Computed values

Compound & Symmetry & Theory & Volume [Å³/atom] & experiment \\
\hline
tetragonal lead(IV) sulfide & I4/mcm, tetragonal & GGA-PBEsol & 22.9 & - \\
monoclinic Sr$_3$BaAsSe$_2$I & Pm, monoclinic & GGA-PBEsol & 33.1 & - \\
tetragonal ordered RhIn$_{0.2}$Al$_{0.8}$ & P4/mmm, tetragonal & MACE-MPA-0 (machine-learned potential) & 14.2 & - \\
hexagonal molybdenum ditelluride & P$\bar{6}$m2, hexagonal & r2SCAN+rVV10 & 28.3 & MoTe2 (P63/mmc): volume = 24.96 Å³/atom (diffraction) \\